DFT results

compound  symmetry  system  method  remark  result  experiment
tetragonal Hf2Al2Ca3SiO12  I-42d, No. 122  -  r2SCAN  -  bulk modulus B 140 GPa  -
hexagonal Ga2Rh3Ca (20-21)  P6/mmm, No. 191  -  r2SCAN  -  electron work function 4.13 eV  -
orthorhombic Pt6Pd2NaSi6  Cmm2, No. 35  -  r2SCAN  -  crystal density 10.31 g/cm3; energy relative to competing phases 104 meV/atom; crystal binding energy relative to isolated atoms 5.39 eV/atom; DOS at the Fermi level 0.27 per eV per atom  -
trigonal Cu2NiSr3 (0001)  P-3m1, No. 164  -  r2SCAN  -  electron work function 2.79 eV  -
tetragonal CdAgBa3S3F3  P-4m2, No. 115  -  G0W0 with spin-orbit coupling  -  computed Eg 3.02 eV  -
HgCd4TeSe4  I-4  -  r2SCAN+rVV10  -  crystal density 6.12 g/cm3; energy relative to competing phases 36 meV/atom; crystal binding energy relative to isolated atoms 2.51 eV/atom  -
hexagonal In2Pt3 (10-11)  P6_3/mmc, No. 194  -  r2SCAN  -  surface energy 1.27 J/m^2  -
triclinic Sn15AcBa16O47F  P1, No. 1  -  B3LYP  -  computed Eg 2.77 eV  -
triclinic WBa3Rb5Sb3O16  P1, No. 1  -  r2SCAN  -  bulk modulus B 39 GPa  -
triclinic Mo5AgBa4O20  P-1, No. 2  -  r2SCAN+U  -  volume per atom 16.1 A^3/atom  -
tetragonal Pt2RhNi3  P4/mmm, No. 123  -  r2SCAN  -  maximum on-site magnetic moment 1.00 Bohr magnetons; μ_0M_s 0.67 T; abs((N_↑ − N_↓)/(N_↑ + N_↓)) at EF 59 %; lowest energy among non-FM spin configurations, referenced to FM 25 meV per magnetic atom  -
cubic ZnRhLiGe  F-43m, No. 216  -  r2SCAN+rVV10  -  net spin moment 0.00 μB per atom  -
monoclinic BiO2  C2/c, No. 15  ion: Cu, by: interstitial, directions: 1  a search for hops corrected in HSE06 (with a learned potential, which alone relaxed some or all structures)  here with no correction for the supercell's size  HSE06-calculated migration energy Em of Cu_i along the easiest route 0.46 eV  -
monoclinic Zn4Cd11AgTe15F  Cm, No. 8  -  HSEsol  -  computed Eg 1.39 eV  -
tetragonal RhBa2H2  I4/mmm, No. 139  -  r2SCAN+rVV10  -  G 8 GPa; E 21 GPa  -
tetragonal LaCaAsTe  P4_2/mmc, No. 131  -  HSE06  -  computed direct band gap 0.85 eV; computed band gap including spin-orbit coupling 0.70 eV  -
Ta  Pmma  -  r2SCAN  -  volume per atom 18.1 A^3/atom  Ta (P-421m): volume = 18.34 Å³/atom (diffraction)
rhombohedral V6Mg17O32  R-3m, No. 166  -  HSE06  -  volume per atom 10.7 A^3/atom  -
rhombohedral AlZn3Mg12Se16 (12-32)  R3m, No. 160  -  r2SCAN  perhaps lowered by a distortion  surface energy 0.60 J/m^2  -
hexagonal Rh6ScSiAs3  P-6m2, No. 187  -  r2SCAN  -  formation enthalpy -0.81 eV/atom  -
LiGaSe2  P41212  (502) surface  r2SCAN+rVV10  perhaps lowered by a distortion  surface energy 0.53 J/m^2  -
monoclinic Co21La5B3  Cm, No. 8  -  r2SCAN  -  formation enthalpy -0.01 eV/atom  -
trigonal Al6Ca2SrC6 (0001)  P-3m1, No. 164  -  the study of adsorption in HSE06+D4 (starting from r2SCAN's structures)  -  energy of adsorption of hydrogen from D4-corrected HSE06 -1.17 eV  -
monoclinic Nb2Hf4KN9  C2, No. 5  -  r2SCAN  -  bulk modulus B 79 GPa  -